MgAgAs-type ErPdSb / HSE06 (remark: 4f levels left out) / calculated lowest direct bandgap 1.29 eV
rhombohedral InF3 in R-3c, on the r2SCAN structure / QSGW with the vertex / calculated lowest direct bandgap 9.88 eV [experimental value: band gap 8.2 eV]
orthorhombic BiMg2VO6 in Pnma / r2SCAN, corrected for spin-orbit coupling / calculated lowest direct bandgap 3.54 eV
tetragonal LaOBr in P4/nmm, on the r2SCAN structure / HSE06 with spin-orbit coupling / calculated lowest direct bandgap 5.13 eV [experimental value: band gap 5.35 eV (powder, diffuse reflectance)]